Computed values

compound  space group  system  experimental value  theory  remark  result
BaTi6O12  I4/m  -  -  r²SCAN+U  the magnetic order is undecided  largest atomic moment 0.33 μB; magnetisation 0.10 T; lead of parallel spins over the best other order 0.0 meV per magnetic atom
SiC  Pbca, no. 61  -  SiC (4H, P63mc): band gap = 3.26 eV (300 K)  DFT-r2SCAN  -  calculated band gap 3.02 eV
ZrCuSiAs-type ZnLaAsO(102) slab  P4/nmm, no. 129  slab: large  -  RPBE  -  adsorption energy of C by RPBE 4.61 eV
Al₄UC₄  I4/m, no. 87  -  -  DFT-HSE06  -  calculated band gap 0.00 eV
Co₈V₅Ti₃Li₃Si₈  R3m, no. 160  -  -  DFT-r2SCAN  -  formation energy -0.56 eV/atom
Mo₈EuCa₈Sr₇Ba₈O₄₈  P1, no. 1  -  -  DFT-r2SCAN  -  volume 14.3 Å³/atom
Nb₄Ag₃S₈  P6₃mc, no. 186  element: Ag, temperature: 600, vacancies: 0  -  PET-MAD, by classical dynamics  -  log10 of Ag's tracer diffusion coefficient (or its upper limit) at 600 K in the perfect crystal, in dynamics under a universal potential -4.95 cm²/s; activation energy of Ag's diffusion in the perfect crystal, in dynamics under a universal potential 0.20 eV
CdMgSrP₂  P2₁/c, no. 14  -  -  DFT-r2SCAN  -  density 4.05 g/cm³; energy above competing phases -8 meV/atom; cohesive energy 3.24 eV/atom
ReW₃Zr₂(213̄1) slab  R3̄m, no. 166  -  -  DFT (LDA)  -  surface energy 3.37 J/m2
GaY₄NaS₄  I4/m, no. 87  -  -  DFT-PBEsol  -  density 4.43 g/cm³; energy above competing phases 155 meV/atom; states at Fermi level 0.59 per eV per atom
Au₇Hf₂Y(051) slab  Pmmn, no. 59  -  -  DFT-r2SCAN  -  work function 4.45 eV
Hf3V2Si3  P63/mcm  -  -  DFT-r2SCAN  -  net magnetic moment 0.00 μB/atom
Sr₁₀As₂S₇(111̄) slab  P2₁/c, no. 14  -  -  DFT-r2SCAN  may be polar  surface energy 0.59 J/m2
AlCu₄Ca  Cmmm, no. 65  -  -  DFT-r2SCAN  -  volume 15.4 Å³/atom
ZnRh₂Ge₂  P3̄m1, no. 164  -  -  DFT-r2SCAN  -  bulk modulus 152 GPa
SnAc₂O(011) slab  Cmcm, no. 63  -  -  DFT-r2SCAN  -  surface energy 0.75 J/m2
Rb2Sr2Nb3O10  I4/mmm  -  -  r²SCAN+rVV10  -  shear modulus 54 GPa; Young's modulus 140 GPa
RhCu₂SiTe₄  I4̄2m, no. 121  -  -  DFT-HSE06  the magnetic order is undecided  largest atomic moment 1.42 μB; magnetisation 0.00 T
In₄Zr₉C₆  P6₃/mmc, no. 194  -  -  DFT-r2SCAN  -  net magnetic moment 0.00 μB/atom
TcLiO₂F₄  P4̄2₁m, no. 113  -  -  r²SCAN+rVV10  -  volume 11.6 Å³/atom
Al₂HgMg₂Se₆  C2, no. 5  -  -  DFT-r2SCAN  -  formation energy -1.04 eV/atom
Ti₂₄N₃₁  C2/m, no. 12  -  -  DFT-r2SCAN  -  volume 10.5 Å³/atom
Sb2O3  P21/c  -  Sb2O3 (Fd-3m): volume = 17.10 Å³/atom (diffraction)  r²SCAN+rVV10  -  volume 17.3 Å³/atom
La₄CaSi₃O₁₃  P3̄, no. 147  -  -  r²SCAN+rVV10  -  bulk modulus 129 GPa
Sc₆UC₆  R3̄, no. 148  -  -  DFT-r2SCAN  -  density 5.35 g/cm³; energy above competing phases 191 meV/atom; cohesive energy 6.21 eV/atom
Mg2TiO4  P4122  (110) surface  -  DFT-r2SCAN  -  ionization energy 6.24 eV
Nb6AsSeS6  Pm  -  -  DFT-r2SCAN  -  shear modulus 53 GPa; Young's modulus 133 GPa
SnMg₂GeAs₄(102) slab  I4̄2m, no. 121  -  -  DFT-r2SCAN  on (102), next to As and Sn  barrier to splitting gaseous H2 in r2SCAN 0.41 eV; barrier to splitting adsorbed H2 in r2SCAN 0.51 eV; transition-state energy for splitting H2 in r2SCAN 0.41 eV; energy of H2's fragments side by side in r2SCAN -0.32 eV
Zr₇K₂N₁₀  C2/m, no. 12  -  -  a learned potential, on a structure that the potential relaxed and DFT didn't  -  volume by a learned potential, on a structure that it relaxed and DFT didn't 14.25 Å³ per atom; formation energy by a learned potential, on a structure that it relaxed and DFT didn't -1.430 eV per atom; energy above rivals by a learned potential, on a structure that it relaxed and DFT didn't 84 meV per atom
Ga₁₆In₇LaN₂₄  Pm, no. 6  -  -  DFT-HSE06  -  net magnetic moment 0.00 μB/atom
AlSi₁₀C₁₂P(112̄0) slab  P3, no. 143  -  -  DFT-r2SCAN  may be polar  surface energy 3.09 J/m2
AlHf₃C₂  P3̄m1, no. 164  -  AlHf3C2 (P63/mmc): density = 10.65 g/cm³ (theoretical density from lattice parameters)  DFT (LDA)  -  density 11.48 g/cm³; energy above competing phases 13 meV/atom; states at Fermi level 0.28 per eV per atom